Calculated properties

Crystal  Space group  System  measured  Theory  Remark  Result
TiAl3  Pm-3m, no. 221  at 12 GPa  -  GGA-PBEsol  -  lowest q = 0 optical phonon frequency ν_opt (minus sign if imaginary) 300.5 1/cm
LaMg2Cu2  I4/mmm  -  -  GGA-PBEsol  -  density of states within about 0.2 eV of the Fermi energy 0.647 states/eV per atom
FrLuO2  P63/mmc  -  -  GGA-PBEsol  -  hole effective mass (harmonic mean over directions) 0.783 m0; GH 46.47 GPa; Hill-averaged Young's modulus 119.3 GPa; elastic stiffness constant C11 204.3 GPa; elastic stiffness constant C12 59.25 GPa
GeO2  I-4m2, no. 119  -  GeO2 (P42/mnm): volume = 9.21 Å³/atom (diffraction)  GGA-PBEsol  -  cell volume per atom 17.1 Å³/atom
ScSeF  P4/nmm, no. 129  -  -  SCAN0  -  theoretical lowest direct bandgap 2.347 eV
W2NiAl3  R-3m  -  -  GGA-PBEsol  -  density of states within about 0.2 eV of the Fermi energy 0.416 states/eV per atom; GH 140.9 GPa; Hill-averaged Young's modulus 345.1 GPa; elastic stiffness constant C11 376.2 GPa; elastic stiffness constant C12 104.2 GPa; elastic stiffness constant C13 113.3 GPa
FeB-type TiSi  -  +1.6% biaxial strain in the (100) plane, other dimensions held  -  GGA-PBEsol  without LO-TO splitting  maximum zone-center phonon frequency (no LO-TO splitting) 439 1/cm
Hf2TaSe4Te2  P3m1, no. 156  -1% uniaxial strain along [1-100]  -  r2SCAN+D3(BJ)-ATM  -  cell volume per atom 25.9 Å³/atom
MgCdZnSe3  P63mc  -  -  HSE  -  theoretical band gap 2.11 eV
BaPb2SnTe4  P4/mmm, no. 123  -  -  MACE-MPA-0 (machine-learned potential)  -  lowest q = 0 optical phonon frequency ν_opt (minus sign if imaginary) -59.92 1/cm
VPd7  I4/mmm, no. 139  +2% uniaxial strain along [110]  -  PET-OMAD-S (machine-learned potential)  -  cell volume per atom 14.4 Å³/atom
GaAlP2  Cm, no. 8  -  -  r²SCAN  -  cell volume per atom 20.4 Å³/atom
Ag3SbTe4  I-42m  -  -  MACE-MPA-0 (machine-learned potential)  -  cell volume per atom 34.2 Å³/atom
Sr4Cd4SiGe3  I4mm, no. 107  -  -  r²SCAN  without LO-TO splitting  maximum zone-center phonon frequency (no LO-TO splitting) 214 1/cm
NaSrAs  F-43m  -  NaSrAs (P-62m): volume = 27.04 Å³/atom (diffraction)  PET-MAD-S 1.6 (machine-learned potential)  -  cell volume per atom 31.1 Å³/atom
RbLiTlSb  R3m, no. 160  -  -  AM05  without LO-TO splitting  maximum zone-center phonon frequency (no LO-TO splitting) 362 1/cm
C16 Zr2Ni  -  +1.5% uniaxial strain along [110]  unstrained Zr2Ni (I4/mcm): band gap = 0 eV (a metal, no gap)  HSE  -  theoretical band gap 0.00 eV
Ti6Nb2CN  Fm-3m, no. 225  -  -  PET-OMat-S (machine-learned potential)  -  bulk modulus B0 158 GPa
LaNi2Si  R-3m, no. 166  -  -  GGA-PBEsol  -  ρ0 × λ (∥ c) 22.92 10⁻¹⁶ Ω m²
Sr5Ca3Ru2N8  P1, no. 1  -  -  r²SCAN  -  ΔEf -0.65 eV atom⁻¹
CrB-type CaSi  -  -3% uniaxial strain along [100]  CaSi (Cmcm): highest zone-centre phonon = 355.9 cm⁻¹ (film, micro-Raman at room temperature)  r²SCAN  without LO-TO splitting  maximum zone-center phonon frequency (no LO-TO splitting) 376 1/cm
Nb3MoAl2C2  P3m1, no. 156  -  -  r²SCAN  doubtful  ρc (phonon-limited, 300 K) 126.2 micro-ohm cm
Sc2SnTe  R3m  -  -  HSE  -  density of states within about 0.2 eV of the Fermi energy 0.174 states/eV per atom; ⟨vF⟩ 4.182 10⁵ m/s
FePd3  P4/mmm, no. 123  -  -  DFT-LDA  -  cell volume per atom 13.6 Å³/atom
VMoSi2C4  P3m1, no. 156  -  -  DFT-LDA  -  ΔEf 0.08 eV atom⁻¹
Al3PAs2  Pmm2, no. 25  -  -  GFN1-xTB (tight binding)  -  lowest q = 0 optical phonon frequency ν_opt (minus sign if imaginary) 55.14 1/cm
Pb4SSe2Te  Cmmm, no. 65  -  -  GGA-PBEsol  -  ΔEf -0.49 eV atom⁻¹
RbLiWO4  I-4, no. 82  -  -  DFT-LDA  -  bulk modulus B0 33 GPa
SrLaRu2Ge2  P4mm, no. 99  -  -  GGA-PBEsol  -  room-temperature resistivity 68.9 micro-ohm cm
BaPtH2  R-3m, no. 166  -  -  SCAN+rVV10  -  theoretical lowest direct bandgap 1.942 eV
W3Ge  P4/mmm, no. 123  -  -  HSE  -  density of states within about 0.2 eV of the Fermi energy 0.576 states/eV per atom; ⟨vF⟩ 5.371 10⁵ m/s
AgAl  I4_1/amd, no. 141  on the lattice of AgIn  -  rVV10  -  density of states within about 0.2 eV of the Fermi energy 0.386 states/eV per atom